Simulation summary

With AM05, we obtain for Na2Ti2As2O (I4/mmm) a spin moment of Ti of 0.00 μB.
With r2SCAN+D3, we obtain for Tl2TeBr6 (P4/mnc) (remark: D3 may have made this false) a lattice constant a of 7.518 Å and a lattice constant c of 10.882 Å. As measured, it has a = 7.468 Å (X-ray powder diffraction).
Calculations on CuHg(SeO3)2 (P21/c) with r2SCAN0 yield a calculated band gap of 5.15 eV.
Calculations on CuCd(SeO3)2 (P21/c) with PBE0 yield a calculated band gap of 4.79 eV.
With PBE, we obtain for FeOCl (Pmmn) a formation energy of -1.05 eV per atom. When it is measured, the formation enthalpy is -407.1 kJ/mol (298 K).
Calculations on the Sc-Co compound Sc2Co (I4/mcm) with PET-OMATPES (a learned potential that was trained on r2SCAN), at its own relaxed structure and not DFT's yield a volume of 18.3 Å³ per atom. In the lab, it shows a volume of 19.04 Å³/atom (diffraction).
Calculations on 1T-NiTe2 with r2SCANh yield a Debye temperature of 213 K.
Calculations on SrB4O7 (Pmn21) with PBE yield a formation energy of -2.59 eV per atom. In experiments on it, the formation enthalpy is -3332.6 kJ/mol (orthorhombic, 298 K).